DFT results

crystal & space group & system & theory & atomic volume [Å³ per atom] & experiment \\
\hline
ordered CdTe0.5Se0.5 & Cm & uniaxially strained by -3% along [010] & r²SCAN & 31.7 & - \\
CoNiGeSi & Pmc21 & uniaxially strained by -0.75% along [010] & PBEsol & 12.2 & - \\
Pt2HgTe3 & P-3m1 & (0001) biaxial strain, ε = -1% & MACE-MPA-0 (machine-learned potential) & 26.0 & - \\
Fe2MnNiB2 & Fmm2 & - & PBE & 9.1 & - \\
Sr2H3I & P-3m1 & uniaxially strained by -2% along [1-100] & LDA & 18.1 & - \\
CuPbAs & P42/mmc & - & SevenNet-0 (machine-learned potential) & 27.5 & - \\
LaRhGe3 & I4mm & (110) biaxial strain, ε = -3% & r²SCAN & 19.2 & - \\
tetragonal perovskite lead titanium oxide & - & (100) biaxial strain, ε = +1.2% & PBE & 14.3 & unstrained PbTiO3 (P4mm): volume 12.67 Å³/atom (158 K, diffraction) \\
LaLu2AlO6 & Pmn21 & - & r²SCAN & 13.2 & - \\
Cd4SeS3 & P4/mmm & - & rev-vdW-DF2 & 21.1 & - \\
Al2GaAs3 & I-4m2 & (110) biaxial strain, ε = +2% & SCAN & 23.2 & - \\
PdGe & F-43m & - & PET-OMat-S (machine-learned potential) & 22.5 & PdGe (Pnma): volume 15.75 Å³/atom (diffraction) \\
TiMo2NbO8 & Immm & - & PBEsol & 11.0 & - \\
Ti2Mo3Ni & Cm & P = 6 GPa & PBE & 14.8 & - \\
Ti3Ta3Al2C4 & P3m1 & - & PBEsol & 12.8 & - \\
marcasite-type RuSb2 & Pnnm & +1% biaxial strain in the (001) plane & TPSS & 21.7 & unstrained RuSb2 (Pnnm): volume 21.05 Å³/atom (diffraction) \\